Computed values

Calculations on fergusonite gadolinium niobate(110) surface (slab thickness = 9.6 Å) with HSEsol yield a theoretical energy band gap of 4.89 eV. In the lab, bulk GdNbO4 (monoclinic fergusonite, C2/c) shows a band gap of 4.93 eV (powder, UV-vis diffuse reflectance).

With EAM (force field), we obtain for the Ni-Pd-Cu-Ag compound Ni$_{7}$PdCu$_{2}$Ag$_{2}$ [P1] a K$_{0}$ of 123 GPa.

Calculations on the (010) facet of Ti-Co-Al compound TiCo$_{3}$Al$_{2}$ [Cmmm] (slab thickness = 12.2 Å) with r2SCAN yield a work function φ of 4.59 eV.

Calculations on a substitutional tin impurity at the antimony site ($\mathrm{Sn_{Sb}}$) (site 1 of 3) in Ga1 In5 P3 Sb3 [P3m1] (substitution level 1/9) with SevenNet-l3i5+D3(BJ) (machine-learned potential) yield a substitution energy of 0.32 eV.

With r2SCAN, we obtain for Ni2Cu [I41/amd] a mean density of states in a window of roughly ±0.4 eV centred on E$_{F}$ of 0.977 states/eV per atom, a spin polarization near the Fermi level of -65.92 % and a highest spin moment of any atom of 0.659 μ_B.

Calculations on IrTe6I3 [R-3c] with rSCAN yield a theoretical largest E$_{g}$ near the Fermi energy of 1.000 eV and a theoretical energy of the lowest unoccupied state relative to the highest occupied state of 1.000 eV.

Calculations on Ca2 Ge1 Si1 Sr2 [Imma] with HSE03 (remark: doubtful: it includes the strain energy of another functional's geometry) yield an alloy formation enthalpy from the P4/nmm parent compounds SrCaGe and SrCaSi of 0.032 meV atom⁻¹.

Calculations on V substituting for Sb in SnSb2Te4 [R-3m] (1 in 8) with r2SCAN+rVV10 yield a highest spin moment of any atom of 2.530 μ_B.

Calculations on a substitutional platinum impurity at the ruthenium site ($\mathrm{Pt_{Ru}}$) in Ba-Ru-In compound BaRuIn$_{3}$ [R$\bar{3}$m] (substitution level 1/7) with r2SCAN yield a substitution energy of -0.70 eV.

Calculations on the (001) surface of LaZrCu [Cmcm] (4.9 Å film) with r2SCAN yield a γ$_{surf}$ of 1.16 J/m2.

With r2SCAN+D3(BJ)-ATM, we obtain for a sheet of ZrS2Br2 [C2/m] (2 layers) an electron affinity (EA) of 4.57 eV.

With r2SCAN+SOC, we obtain for As1 Bi1 Sr3(100) surface [Pmmn] (slab thickness = 4.8 Å) a VBM depth below vacuum of 2.80 eV.